DFT results

[optB88-vdW] triclinic Zn5Te2SSe2 (P1), P_{Te} (site 2 of 2), 25% P doping: computed widest gap near the Fermi level = 1.306 eV, computed gap between filled and empty levels = 0.000 eV
[HSE06 hybrid DFT] rhombohedral Ni3Co (R-3m): density of states within about 0.2 eV of the Fermi level = 0.358 states/eV per atom, spin polarisation near the Fermi level = -43.97 %, largest spin moment on one atom = 1.983 μB; vs expt.: Ni3Co (alloy, Fm-3m): ordered moment = 1.9 μB (for Co, neutron diffuse scattering)
[r²SCAN+D3(BJ)-ATM] ZrP2O6F2, neutral V_{O} in a sheet, 33-atom supercell (remark: doubtful): ionization energy = 7.70 eV
[r2SCAN meta-GGA] tetragonal Fe5Ti4Zr (P4/mmm), (110) surface plane, d_slab = 4.2 Å (remark: doubtful): density of states within about 0.2 eV of the Fermi level = 0.869 states/eV per atom, spin polarisation near the Fermi level = -31.32 %, largest spin moment on one atom = 2.412 μB
[PET-MAD-S 1.6 (machine-learned potential)] cubic Mg6Sb2N (Fm-3m): shear modulus (Hill average) = 21.92 GPa, Young's modulus (Hill average) = 58.18 GPa, elastic constant C11 = 81.76 GPa, elastic constant C12 = 43.05 GPa, elastic constant C44 = 23.82 GPa, highest zone-centre vibration of the computed cell = 447.0 cm⁻¹
[PBE0] monoclinic TlNaK2I4 (P2/m), Se_{I} (next to 3 K, 2 Na and 1 Tl), 1/16 substitution: computed widest gap near the Fermi level = 2.654 eV, computed gap between filled and empty levels = 1.832 eV, net spin moment of the cell = 1 μB, largest spin moment on one atom = 0.408 μB
[r2SCAN meta-GGA] orthorhombic BiZrHf (Pnma), (001) surface plane, d_slab = 14.2 Å: work function = 3.44 eV
[DFT (PBEsol)] monoclinic PtCs4O4 (C2/m) (remark: without LO-TO splitting): highest zone-center phonon = 636 cm⁻¹